* t-hafnium oxide: HSE06@PBE calculated electronic band gap 6.48 eV; vs measured: HfO2 (monoclinic, P21/c): band gap = 5.8 eV
* ordered Sn$_{0.5}$Si$_{0.5}$O$_{2}$ (space group P-3m1): WC calculated electronic band gap 1.29 eV
* Ti$_{5}$CN$_{4}$ (space group C2/m), -1% biaxial strain parallel to (001): PBEsol calculated electronic band gap 0.00 eV
* LaHgAl$_{3}$ (space group I4mm): RPBE calculated electronic band gap 0.00 eV
* β-zinc diphosphide: rev-vdW-DF2 calculated electronic band gap 0.73 eV; vs measured: band gap = 1.6 eV (beta, monoclinic, exciton optical spectroscopy)
* GeSb$_{2}$Se$_{2}$Te$_{2}$, two-dimensional (2D) nanosheet: rev-vdW-DF2 calculated electronic band gap 0.18 eV
* ordered Ge$_{0.125}$Si$_{0.875}$C (space group P3m1), strained +1.5% in shear between [1-100] and [0001]: PBEsol calculated electronic band gap 1.82 eV
* MgSnSiO$_{5}$ (space group Amm2), uniaxial strain ∥ [001]: +2.4%, transverse dimensions constant: HSE06 calculated electronic band gap 3.85 eV
* Sr$_{2}$ZrRuO$_{6}$ (space group P4/mmm): SCAN calculated electronic band gap 0.00 eV
* Pt$_{3}$PdGe$_{2}$Si$_{2}$ (space group Pm), +2% biaxial strain parallel to (001): r²SCAN+rVV10 calculated electronic band gap 0.00 eV
* NaAlSi (space group P4/nmm), +1% biaxial strain in the (110) plane, other dimensions held: LDA calculated electronic band gap 0.00 eV; vs measured: unstrained NaAlSi (P4/nmm): band gap = 0 eV (a metal, no gap)
* Sb$_{2}$SeTe$_{2}$, two-dimensional (2D) nanosheet, isotropic in-plane strain of -0.5%: HSE06@PBE (remark: doubtful: the step to a band edge, which was taken from another method's bands, may not hold here) calculated electronic band gap 1.23 eV
* Hf$_{5}$ZrCN$_{5}$ (space group Cm), uniaxial strain ∥ [001]: -2.4%, transverse dimensions constant: PBEsol calculated electronic band gap 0.00 eV
* Y$_{3}$TlZnP$_{4}$ (space group P-43m), -0.8% biaxial strain parallel to (001): PBEsol calculated electronic band gap 0.94 eV
* WTiSeTe3 (space group P3m1), at 3 GPa: rev-vdW-DF2 calculated electronic band gap 0.00 eV
* Li$_{2}$TaNbO$_{6}$ (space group Amm2), +1.5% biaxial strain parallel to (100): HSE06@PBE calculated electronic band gap 5.39 eV